Calculated properties

LiVOsSn [F4̄3m]; optB88-vdW (remark: without LO-TO splitting); highest phonon wavenumber at q = 0 (without LO–TO splitting) 409 1/cm
BaMnAl₆ [P4/mmm]; LDA (remark: without LO-TO splitting); highest phonon wavenumber at q = 0 (without LO–TO splitting) 344 1/cm
cotunnite (PbCl₂) [Pnma], +1.5% shear deformation between [010] and [100]; r2SCAN (remark: without LO-TO splitting); highest phonon wavenumber at q = 0 (without LO–TO splitting) 223 1/cm
Ru₃Ni [Imm2]; HSE06 (remark: without LO-TO splitting); highest phonon wavenumber at q = 0 (without LO–TO splitting) 270 1/cm
Zr₃Co₂PdAl₃ [P6̄2m]; PET-OMat-S (machine-learned potential) (remark: without LO-TO splitting); highest phonon wavenumber at q = 0 (without LO–TO splitting) 342 1/cm
AgPd2Zn [P4/mmm], started as P4/mmm; PET-MAD-S 1.6 (machine-learned potential) (remark: without LO-TO splitting); highest phonon wavenumber at q = 0 (without LO–TO splitting) 213 1/cm
TiCoNi₂ [P4/mmm]; PBEsol (remark: without LO-TO splitting); highest phonon wavenumber at q = 0 (without LO–TO splitting) 291 1/cm
Ba₂AuN [R3m]; PBEsol (remark: without LO-TO splitting); highest phonon wavenumber at q = 0 (without LO–TO splitting) 338 1/cm
rock-salt ScN; PBEsol (remark: without LO-TO splitting); highest phonon wavenumber at q = 0 (without LO–TO splitting) 305 1/cm [lab value: ScN (Fm-3m): highest zone-centre phonon = 340.7 cm⁻¹ (film, spectroscopic ellipsometry)]
GdBi₂O₄Cl [P4/mmm]; PBE0 (remark: without LO-TO splitting); highest phonon wavenumber at q = 0 (without LO–TO splitting) 551 1/cm
NaAlSe2 [I-42d]; PET-MAD-S 1.6 (machine-learned potential) (remark: without LO-TO splitting); highest phonon wavenumber at q = 0 (without LO–TO splitting) 382 1/cm
Ti6Ga2O [Fm-3m]; MACE-MPA-0 (machine-learned potential) (remark: without LO-TO splitting); highest phonon wavenumber at q = 0 (without LO–TO splitting) 439 1/cm
GdMnTiSn₂ [I4̄m2]; MACE-MPA-0 (machine-learned potential) (remark: not the ground state; without LO-TO splitting); highest phonon wavenumber at q = 0 (without LO–TO splitting) 246 1/cm
Ti₂Mn₂Ir₂AlGe [P4̄m2]; r2SCAN (remark: without LO-TO splitting); highest phonon wavenumber at q = 0 (without LO–TO splitting) 349 1/cm
TiCo₂Al₅ [P2/m]; HSE06 (remark: without LO-TO splitting); highest phonon wavenumber at q = 0 (without LO–TO splitting) 459 1/cm
Cd3AsCl3 [Pm]; PBEsol (remark: without LO-TO splitting); highest phonon wavenumber at q = 0 (without LO–TO splitting) 248 1/cm